First-principles data

formula, symmetry, system, method, remark, calculated E_gap [eV], measured
tetragonal Ga3BP4, "I-42m, #121", at 12 GPa, HSE06, -, 1.71, -
orthorhombic Fe14AlGe, "Cmmm, #65", -, HSE06, -, 0.00, -
orthorhombic thallium lead trichloride, "Pnma, #62", lattice fixed to that of TlPbBr3, GW (G0W0@r²SCAN), "doubtful: a control may not isolate what it is meant to, or may not be quite as described", 4.66, -
trigonal Zr3S2Se2Te2, "P-3m1, #164", +1% equibiaxial strain in (0001), HSEsol, -, 0.20, -
hexagonal Zr6FeBi2, "P-62m, #189", -, r2SCAN, -, 0.00, -
triclinic C10H12O8, "P-1, #2", at 1 GPa, LDA, -, 2.93, -
tetragonal Nb7Cu, "I4/mmm, #139", [001]–[100] shear strain: +3.6%, r2SCAN, -, 0.00, -
rhombohedral Cd3ZnS2Te2, "R3m, #160", -0.5% equibiaxial strain in (0001), HISS+SOC, -, 0.94, -
monoclinic ScBi2SeS3Cl, "Cm, #8", +0.75% equibiaxial strain in (001), r2SCAN, -, 2.01, -
rhombohedral Na3InCl6, "R3, #146", at 1 GPa, PBEsol, -, 3.75, -
NbV3Mo2Si2, Pmm2, +1.5% uniaxial strain along [010], HSE06, -, 0.00, -
layered perovskite Sr2MoO4, -, [110]–[001] shear strain: +3.6%, PBEsol+DMFT, -, 0.00, "unstrained Sr2MoO4 (I4/mmm): band gap = 0 eV (a metal, no gap)"